Computed values

According to BLYP, TiTa₃Zr₂N₆ (R32) has a mean atomic volume of 11 A^3/atom.
At the PBEsol level, Ti3C2Al (P63/mmc) shows a mean atomic volume of 12 A^3/atom.
According to PBEsol, Ta₃Si₂ (P4/mbm) has a mean atomic volume of 15 A^3/atom.
According to vdW-DF3-opt2, beta-yttrium pyrosilicate has a mean atomic volume of 13 A^3/atom. When it is measured, the volume is 12.92 Å³/atom (280 K, diffraction).
At the HSE06 level, K₃RbCl₄F₄ (Amm2) shows a mean atomic volume of 24 A^3/atom.
At the r2SCAN level, CdZnGeO₄ (Imma) shows a mean atomic volume of 12 A^3/atom.
At the PET-OMat-S (machine-learned potential) level, Cd₂MgBeS₂Se₂ (Pm) shows a mean atomic volume of 24 A^3/atom.
At the LDA level, KClF6 (R-3) (+2.25% uniaxial strain along [11-20]) shows a mean atomic volume of 13 A^3/atom.